- SnHfO4 (space group Pmn21): r²SCAN atomic volume 10 Å³ per atom
- SnGa4Sb2Te (space group I-42m): PET-OMAD-S (machine-learned potential) atomic volume 29 Å³ per atom
- AuYNa2I5Br (space group P1): PBEsol (remark: doubtful) average electron effective mass 1.09 m_e
- SbSeCl (space group C2/m), +1% equibiaxial strain in (100): HISS+SOC theoretical direct band gap 2.149 eV
- SnLa2CaC (space group P4/mmm): vdW-DF theoretical band gap 0.0 eV
- In2AgCdSr2 (space group Cm): HSE06 density of states N(E) averaged over approximately E_F ± 0.4 eV 0.344 states/eV per atom, frequency of the highest optical mode at Γ in the computed cell 147.6 cm-1
- TiWSiGe3 (space group Amm2): r²SCAN density of states N(E) averaged over approximately E_F ± 0.2 eV 0.361 states/eV per atom, direction-averaged Drude plasma frequency 5.100 eV, (ρλ)_avg over directions 13.26 10⁻¹⁶ Ω m²
- BiAu2Ni3 (space group P-6m2): SevenNet-0 (machine-learned potential) lowest zone-center optical phonon frequency (negative if imaginary) 24.40 cm-1
- PbF3 (space group Fm-3m): PBEsol atomic volume 23 Å³ per atom
- ZrHf2C2 (space group R-3m): HSE06 lowest zone-center optical phonon frequency (negative if imaginary) 81.48 cm-1
- LuTaS4 (space group C2/c): r²SCAN crystal density 6.378 g cm⁻³, average distance from each atom to its closest neighbor 2.423 Å, unit-cell parameter a 7.785 Å, b lattice parameter 13.37 Å, cell length c 6.070 Å, angle between the a and c axes of the conventional cell 127.0 °
- Pd4Sc3Y (space group P4/mmm): PBEsol incompressibility 116 GPa
- Sn2Zn2S3Se (space group R3m): PBEsol atomic volume 23 Å³ per atom
- GaCsH4 (space group F-43m): PET-OMAD-S (machine-learned potential) atomic volume 19 Å³ per atom
- Au2K2SeS3 (space group Amm2): r²SCAN mean interatomic distance between sulfur and its 2 nearest neighbouring atoms 2.376 Å
- MgSn4Se2Te3 (space group R3m): MACE-MPA-0 (machine-learned potential) c44 18.57 GPa, Hill-averaged Poisson ratio 0.292, longitudinal acoustic velocity (polycrystalline average) 2.940 km/s, isotropic aggregate V_S 1.593 km/s, Debye temperature derived from elastic moduli 170.9 K
- Zn2CaCs2Se3S (space group Cm), in the Cs2SrZn2Se3S lattice: PBEsol lowest zone-center optical phonon frequency (negative if imaginary) 42.19 cm-1
- Mg3BN3 (space group P4/mmm): B1WC theoretical direct band gap 1.511 eV
- TiSn2Se4Te2 (space group C2/m), P = 4.5 GPa: HISS density of states N(E) averaged over approximately E_F ± 0.2 eV 0.253 states/eV per atom
- Au2Rb5CsBr4 (space group C2/m): HSE06 theoretical direct band gap 3.753 eV
- Sn2Cd2SSe2Te (space group Pmm2), in the Sn2Pb2SSe2Te lattice: PBEsol density of states N(E) averaged over approximately E_F ± 0.2 eV 0.208 states/eV per atom
- RhClI2 (space group C2/m): HSE06+D3 atomic volume 30 Å³ per atom
- Cs2NaZnF6 (space group Fm-3m), at 4 GPa: SevenNet-l3i5 (machine-learned potential) atomic volume 16 Å³ per atom
- ZnNi2Sc3 (space group P4/mmm): HSE06 enthalpy of formation -0.5 eV/atom
- BeSrSi2As4 (space group I-4): PET-MAD-S 1.6 (machine-learned potential) c11 95.96 GPa, c12 52.83 GPa, c13 43.74 GPa, c33 37.06 GPa, c44 20.94 GPa
- InSc2YP (space group P4/mmm): PBEsol atomic volume 24 Å³ per atom
- SnBaO3 (space group C2/m): GW (G₀W₀@r2SCAN) theoretical direct band gap 4.136 eV; vs experiment: SnBaO3 (cubic perovskite, Pm-3m): smallest direct gap 3.57 eV (single crystal, 300 K, STEM-EELS)
- Sr2BiSbO6 (space group R-3), at 8 GPa: r²SCAN atomic volume 14 Å³ per atom
- CdAg2GeTe2Se2 (space group C2): HSE06 (remark: doubtful: it includes the strain energy of another functional's geometry) mixing enthalpy with respect to I-42m Ag2CdGeTe4 and I-42m Ag2CdGeSe4 6.647 meV per atom
- Sr2Cu2HfSe5 (space group C2/m): WC (remark: doubtful: it includes the strain energy of another functional's geometry) enthalpy of formation -1.3 eV/atom
- Bi2CuAgSe4 (space group I-4), P = 4 GPa: r²SCAN lowest zone-center optical phonon frequency (negative if imaginary) -46.89 cm-1
- AgSiF6 (space group P-1): HSE06 atomic volume 13 Å³ per atom